[PET-OMAD-S (machine-learned potential)] tetragonal TiBaO3 in P4mm: volume = 13 Å³ per atom; vs measured: volume = 12.85 Å³/atom (diffraction)
[MACE-MPA-0 (machine-learned potential)] tetragonal Co2EuSi2 in I4/mmm, -1% biaxial strain in the (001) plane: volume = 16 Å³ per atom
[PET-OMAD-S (machine-learned potential)] face-centered cubic Pd, -1% biaxial strain in the (001) plane: volume = 15 Å³ per atom; vs measured: unstrained Pd (Fm-3m): volume = 14.71 Å³/atom (diffraction)
[PET-OMAD-S (machine-learned potential)] 2H-GaP, -1.5% biaxial strain in the (0001) plane: volume = 20 Å³ per atom; vs measured: unstrained GaP (F-43m): volume = 20.24 Å³/atom (diffraction)
[PBEsol] cubic AlMo4S8 in F-43m, +1.5% biaxial strain in the (001) plane: volume = 18 Å³ per atom; vs measured: unstrained AlMo4S8 (F-43m): volume = 17.65 Å³/atom (diffraction)
[PET-MAD-S 1.6 (machine-learned potential)] orthorhombic In3PAsSb in Imm2, +0.75% biaxial strain in the (100) plane: volume = 30 Å³ per atom
[MACE-MPA-0 (machine-learned potential)] rhombohedral ordered CdS0.2Te0.8 in R3m: volume = 35 Å³ per atom
[EAM (force field)] tetragonal PtCo4Fe5 in P4/mmm (remark: doubtful: it relaxed to a cell whose proportions differ from the given one's by over 8%): volume = 11 Å³ per atom
[MACE-MPA-0 (machine-learned potential)] TiFeH2 in Cmmm, started as Cmmm: volume = 7 Å³ per atom; vs measured: TiFeH2 (P2/m): volume = 7.78 Å³/atom (diffraction)
[PBEsol] Ta2NbC3 in Immm: volume = 11 Å³ per atom
[PBE] orthorhombic Na5In3O4 in Pmm2, +0.5% uniaxial strain along [010]: volume = 19 Å³ per atom
[CHGNet 0.3.0 (machine-learned potential)] YCd4PO4 in P4/mmm, +2.4% biaxial strain in the (001) plane: volume = 17 Å³ per atom
[LDA] monoclinic GaZnS2Cl in P2/m, at 4.5 GPa: volume = 18 Å³ per atom
[rev-vdW-DF2] orthorhombic ZnSnTe2 in Pmn2_1: volume = 33 Å³ per atom
[MACE-MPA-0 (machine-learned potential)] monoclinic AlGa7N3As5 in Cm: volume = 19 Å³ per atom
[MACE-MPA-0+D3(BJ) (machine-learned potential)] tetragonal ordered Hf0.5Zr0.5GeO4 in I-4, -1% biaxial strain in the (001) plane: volume = 10 Å³ per atom
[WC] tetragonal ordered PbS0.5Te0.5 in P4/mmm: volume = 30 Å³ per atom
[PBE] B2 AlRu in Pm-3m, -1.6% uniaxial strain along [001]: volume = 14 Å³ per atom; vs measured: unstrained AlRu (Pm-3m): volume = 13.39 Å³/atom (diffraction)
[EAM (force field)] orthorhombic Ni4PtCoFe2 in Pmm2, +3% uniaxial strain along [010]: volume = 11 Å³ per atom
[r²SCAN] rhodochrosite (MnCO3) in R-3c: volume = 10 Å³ per atom; vs measured: volume = 10.29 Å³/atom (295 K, diffraction)
[optB86b-vdW] orthorhombic AlW in Cmme: volume = 16 Å³ per atom
[rigid-ion Morse (force field)] rhombohedral Fe4NiMgO8 in R3m, at 6 GPa: volume = 10 Å³ per atom
[PET-OMAD-S (machine-learned potential)] B20 CoSi in P213, -0.5% biaxial strain in the (001) plane: volume = 10 Å³ per atom
[MACE-MPA-0 (machine-learned potential)] cubic Nb in Im-3m: volume = 18 Å³ per atom; vs measured: volume = 18.07 Å³/atom (diffraction)